DFT (PBEsol) predicts that Cs2PtP2 [No. 63] has a calculated widest gap near the Fermi level of 0.643 eV and a calculated gap between filled and empty levels of 0.643 eV.
HSE06 hybrid DFT predicts that an Al(Hg) center in Ag2HgGeTe4 [No. 82] (1 of 4 replaced) has a calculated widest gap near the Fermi level of 0.440 eV and a calculated gap between filled and empty levels of 0.000 eV.
sX-LDA gives a neutral Al vacancy in InAl2As3 [Cmc21] (36-atom cell) a calculated widest gap near the Fermi level of 0.836 eV and a largest spin moment on one atom of 0.326 μB.
DD-r2SCANH gives a Si(P) center in Ba3P2O8 [No. 166] (1 of 8 replaced) a calculated widest gap near the Fermi level of 5.613 eV, a net spin moment of the cell of 1 μB and a largest spin moment on one atom of 0.660 μB.
HSE06 hybrid DFT gives Re substituting for Ni in wolframite-type NiMoO4 [P2/c] (1 in 4) (remark: not the ground state) a calculated widest gap near the Fermi level of 0.795 eV, a calculated gap between filled and empty levels of 0.279 eV and a net spin moment of the cell of 7 μB. Measurements on undoped NiMoO4 (P2/c) find a band gap of 1.7 eV (polycrystal, 295 K, optical reflectance edge).
DFT (PBEsol) gives a P(In)⁰ center in ordered In0.25Ga0.75P [No. 115] (32-site supercell) a calculated widest gap near the Fermi level of 0.358 eV and a calculated gap between filled and empty levels of 0.171 eV.
SOGGA gives Mg3ZnSe4 [P-43m] a calculated widest gap near the Fermi level of 2.084 eV and a calculated gap between filled and empty levels of 2.084 eV.
CAM-B3LYP gives a Sn(Pb) center in Rb2PbTe2 [No. 72] (1 of 6 replaced) a calculated widest gap near the Fermi level of 3.942 eV and a calculated gap between filled and empty levels of 3.942 eV.